Computed values

At the PBE+D3 level, InAg in #221 (remark: doubtful: it includes the strain energy of another functional's geometry) shows a total energy with respect to the P4mm structure of 21.97 meV/atom. According to PBE, K6IrCrF12 in R-3m has a maximum local spin moment of 2.807 Bohr magnetons. At the GW (G0W0@PBE) level, rock-salt NaBr in Fm-3m (+1.5% biaxial strain in the (111) plane) shows a calculated minimum direct energy gap of 6.369 eV. As measured, unstrained NaBr (Fm-3m) has a band gap of 7.1 eV. According to AM05, zinc silicon nitride in #156 has a directionally averaged hole effective mass (harmonic mean) of 0.620 m_e.